Simulation summary

r2SCAN run on Zn₂AuAlSe₄ [#166] finished: bulk modulus K = 66 GPa
the study of doping limits (r²SCAN+rVV10, against HSE06's band edges) run on Sn2Ge3Si14 [C2221] finished: p-type doping limit above the VBM = -0.22 eV, upper limit of the Fermi level under n-type doping, measured down from the CBM = -0.29 eV
r²SCAN+rVV10 run on Sn(SO₄)F₂ [#14] finished: bulk modulus K = 33 GPa
r²SCAN+rVV10 run on Th₃Sc₃Zr₄Pt₇Au₃Pb₇Sn₃ [#160] finished: shear modulus = 51 GPa, E-modulus = 133 GPa
r2SCAN run on Re₅RuN₂ [#25] finished: shear modulus = 213 GPa, E-modulus = 545 GPa
r2SCAN run on cobalt monoboride (CoB) [#62] finished: shear modulus = 165 GPa, E-modulus = 424 GPa
r2SCAN run on Ba₆CuSb₂ [#189] finished: maximum atomic magnetic moment μ_max = 0.15 Bohr magnetons, magnetisation μ0M = 0.00 T, modulus of the electron spin polarization P(EF) = 0.00 %
r2SCAN run on LiMgHf3N4 [R3m] finished: shear modulus = 132 GPa, E-modulus = 325 GPa
r2SCAN run on KLaF4 [P-6] finished: shear modulus = 28 GPa, E-modulus = 74 GPa
r2SCAN run on Sr₅Cu₁₂SnSi₆Se₂₄ (111̄) surface [#5] finished: E_surf = 0.33 J/m²
an optimally tuned hybrid (PBE-based, with a spin-orbit correction) run on Li₄GeSe₄ [#62] finished: calculated smallest vertical gap minus fundamental gap at the optimally tuned hybrid level = 0.16 eV
r2SCAN run on LiTaTeO₆ [#163] finished: calculated density = 6.14 g/cm^3, formation energy ΔEcp relative to the most competing phases = 86 meV atom⁻¹, energy of cohesion = 5.20 eV atom⁻¹
SCAN run on ZrWO4 [P21/c] finished: ΔEf = -2.87 eV atom⁻¹
r²SCAN+rVV10 run on KVN₂ [#64] finished: ΔEf = -0.95 eV atom⁻¹
HSE06 run on MnTi₃O₈ [#115] finished: calculated lowest direct bandgap = 1.94 eV, calculated density = 4.10 g/cm^3, formation energy ΔEcp relative to the most competing phases = 28 meV atom⁻¹
r²SCAN+rVV10 run on Bi₈S₃ [#166] finished: bulk modulus K = 37 GPa
r2SCAN run on Ni₃In [#194] finished: ΔEf = -0.06 eV atom⁻¹ [measured: formation enthalpy -47.1 kJ/mol, or -0.122 eV per atom (at 298 K)]
r2SCAN run on Ti₂Ir₂PtZn [#65] finished: ΔEf = -0.80 eV atom⁻¹
LAK run on Sr₈Zn₁₅SiP₁₆ [#156] finished: net magnetic moment μ = 0.00 μB per atom
HSE06 run on KYZrO₄ [#26] finished: calculated lowest direct bandgap = 5.50 eV
r2SCAN run on potassium auride (KAu) [#198] finished: net magnetic moment μ = 0.00 μB per atom
HSE06 run on molybdenite (moly disulfide) [#194] finished: calculated lowest direct bandgap = 2.12 eV
r2SCAN run on Zr₄N₅ [#11] finished: shear modulus = 127 GPa, E-modulus = 321 GPa
r2SCAN run on MgSiO3 [P-1], (100) surface finished: E_surf = 0.64 J/m²